| Crystal | Symmetry | Case | Theory | Cell volume per atom [Å³ per atom] | experiment |
|---|---|---|---|---|---|
| LaFe2SiP | I4mm, No. 107 | - | PBEsol | 15.3 | - |
| SrMg2N2 | P-3m1, No. 164 | +2% (0001) biaxial strain | r2SCAN0 | 14.5 | - |
| Cu3Te2 | P-3m1 | - | rMS-RPBEl | 19.1 | - |
| ordered Sr0.5Ca0.5Br | R-3m, No. 166 | -1.5% axial strain in the [1-100] direction | BLYP | 41.5 | - |
| K2TlAsBr6 | R3, No. 146 | - | SevenNet-l3i5 (machine-learned potential) | 38.8 | - |
| In3Al2N4As | R3m, No. 160 | -1% (10-10) biaxial strain | PET-OMat-S (machine-learned potential) | 15.9 | - |
| PdF4 | Fdd2, No. 43 | - | PBEsol | 12.8 | volume 12.57 Å³/atom (diffraction) |
| MnFeInGa | Pmmm | -3% biaxial strain in the (010) plane | optB88-vdW | 14.4 | - |
| ZnTiF6 | C2/m, No. 12 | - | PBEsol | 14.1 | - |
| InAl2N3 | I-4m2, No. 119 | - | r2SCAN+D4 | 11.9 | - |
| Ag2ZnF4 | I-4, No. 82 | - | r2SCAN+SOC | 20.4 | - |
| Ga2ScAsS3 | Cm, No. 8 | - | PET-MAD-S 1.6 (machine-learned potential) | 24.4 | - |
| K2TeI6 | Fm-3m, No. 225 | - | r2SCAN50 | 42.9 | - |
| ZrTaNb2 | Fm-3m, No. 225 | - | r2SCAN | 19.0 | - |
| AlB4P3As2 | R3m, No. 160 | P = 6 GPa | HSE06 | 13.4 | - |
| PbMg4S3Se2 | C2/m | - | r2SCAN | 20.7 | - |